Simulation summary

manganese aluminum titanium oxide MnAl$_{2}$TiO$_{6}$ [R3, No. 146]; HSE (remark: not the ground state); lattice constant a: 4.969 angstrom; lattice constant c: 13.30 angstrom; ρ: 4.428 g/cm^3; ⟨d$_{NN}$⟩: 1.898 angstrom; shortest bond length from O to its first coordination sphere: 1.849 angstrom; maximum distance from O to its first-shell neighbors: 2.312 angstrom
C$_{18}$H$_{8}$N$_{4}$O$_{2}$ [C2/m, No. 12], at 0.5 GPa; HSE06+D3; lattice constant a: 10.31 angstrom; unit cell dimension b: 15.85 angstrom; lattice constant c: 3.759 angstrom; ρ: 1.695 g/cm^3; ⟨d$_{NN}$⟩: 1.199 angstrom; shortest bond length from C to its first coordination sphere: 1.082 angstrom; vs experiment: C18H8N4O2 (C2/m): a = 10.591, b = 16.035, c = 3.802 Å (296 K, X-ray diffraction, on the paper's own axes)
Pd-Au-Ag-In compound Pd$_{5}$AuAgIn$_{5}$ [Cm, No. 8], -1% biaxial strain in the (100) plane; r²SCAN; lattice constant a: 9.719 angstrom; unit cell dimension b: 5.588 angstrom; lattice constant c: 8.979 angstrom; ρ: 9.609 g/cm^3; ⟨d$_{NN}$⟩: 2.742 angstrom; shortest bond length from Pd to its first coordination sphere: 2.710 angstrom
BaNbP$_{2}$O$_{8}$ [P-3m1, No. 164]; r²SCAN; lattice constant a: 5.245 angstrom; lattice constant c: 7.404 angstrom; ρ: 3.956 g/cm^3; ⟨d$_{NN}$⟩: 1.682 angstrom; shortest bond length from Ba to its first coordination sphere: 2.922 angstrom; maximum distance from Ba to its first-shell neighbors: 3.056 angstrom
Sc-Rh-Cu-In compound Sc$_{4}$RhCu$_{2}$In [R-3m, No. 166], at 4 GPa; r²SCAN; lattice constant a: 4.639 angstrom; lattice constant c: 22.75 angstrom; ρ: 6.164 g/cm^3; ⟨d$_{NN}$⟩: 2.742 angstrom; shortest bond length from Rh to its first coordination sphere: 2.644 angstrom; maximum distance from Rh to its first-shell neighbors: 2.796 angstrom
C$_{10}$H$_{18}$ [P2$_{1}$/c, No. 14], at 2 GPa; HSE06+D3; lattice constant a: 4.952 angstrom; unit cell dimension b: 9.928 angstrom; lattice constant c: 8.833 angstrom; ρ: 1.259 g/cm^3; ⟨d$_{NN}$⟩: 1.094 angstrom; shortest bond length from H to its first coordination sphere: 1.089 angstrom; vs experiment: C10H18 (P21/c): a = 5.264 Å (100 K, synchrotron powder X-ray diffraction, on the paper's own axes)
C7H9NO2Se [P1], +2.4% uniaxial strain along [001]; HSE06+D3; lattice constant a: 5.160 angstrom; unit cell dimension b: 8.346 angstrom; lattice constant c: 10.12 angstrom; ρ: 1.794 g/cm^3; ⟨d$_{NN}$⟩: 1.186 angstrom; shortest bond length from N to its first coordination sphere: 1.022 angstrom
La4PdAg3 [Pmm2]; r²SCAN; lattice constant a: 4.039 angstrom; unit cell dimension b: 4.893 angstrom; lattice constant c: 11.34 angstrom; ρ: 7.303 g/cm^3; ⟨d$_{NN}$⟩: 3.071 angstrom; shortest bond length from La to its first coordination sphere: 3.045 angstrom